Calculated properties

As measured, InAs (F-43m) has a volume of 27.79 Å³/atom (diffraction). zinc-blende InAs (F-43m) was studied in revTPSS, where its mean atomic volume equals 28.6 Å^3/atom.
Li₂TaNbO₆ (R3) was studied in mBJ, where its harmonic average of the effective mass of holes over crystal directions equals 2.540 m_e.
Within rigid-ion Morse (force field), GeSiO₄ (I-4) ((001) in-plane biaxial strain of -2%) is found to have a mean atomic volume of 18.5 Å^3/atom.
Eu₆AgIn (P-6m2) was studied in PET-OMat-S (machine-learned potential), where its G_VRH equals 5.18 GPa, its E_Hill equals 14.26 GPa, its elastic stiffness coefficient c11 equals 25.05 GPa, its elastic stiffness coefficient c12 equals 16.90 GPa, its elastic stiffness coefficient c13 equals 13.82 GPa and its elastic stiffness coefficient c33 equals 35.60 GPa.
Within GFN1-xTB (tight binding), WMoS₂Se₂ (Pm) ((001) in-plane biaxial strain of +1.5%) is found to have a harmonic average of the effective mass of holes over crystal directions of 0.560 m_e, a strain energy per atom of 4.799 meV per atom and an average in-plane stress (σxx + σyy)/2 (tensile > 0) of 2.774 GPa.
Experiment gives GeTe (Fm-3m) a volume of 27.27 Å³/atom (diffraction). beta-GeTe was studied in PBEsol, where its mean atomic volume equals 25.7 Å^3/atom.
BaCO₃ (C2/m) was studied in LDA, where its relative energy vs. the Pnma polymorph equals 35.13 meV per atom.
TaW2CN2 (P3m1) (at 2 GPa) was studied in PBEsol, where its average DOS within approximately ±0.4 eV of the Fermi level equals 0.500 states/eV per atom.
Within r2SCAN, In3GaP4 (Cm) is found to have a formation energy from the elements of -0.38 eV atom⁻¹.
In experiments on KBr (Fm-3m), the highest zone-centre phonon is 115 cm⁻¹ (film, far-infrared transmission). Within PBEsol, rock-salt KBr (Fm-3m) (remark: without LO-TO splitting) is found to have a top zone-centre optical mode of 115 cm⁻¹.
Experimentally, CrSb (NiAs type, P63/mmc) has a = 4.118, c = 5.471 Å. Experimentally, CrSb (P63/mmc) has a density of 7.11 g/cm³. Within PBEsol, NiAs-type CrSb (P63/mmc) (spins alternating (0001) planes) is found to have an a-axis length of 4.121 Å, a cell parameter along the c axis of 5.221 Å, a density of 7.516 g cm⁻³ and a nearest-neighbor distance averaged over all atoms of 2.662 Å.
Within r2SCAN+rVV10, TlBiMo2O6 (Pmm2) is found to have a maximum first-shell O–neighbour separation r_max of 2.220 Å.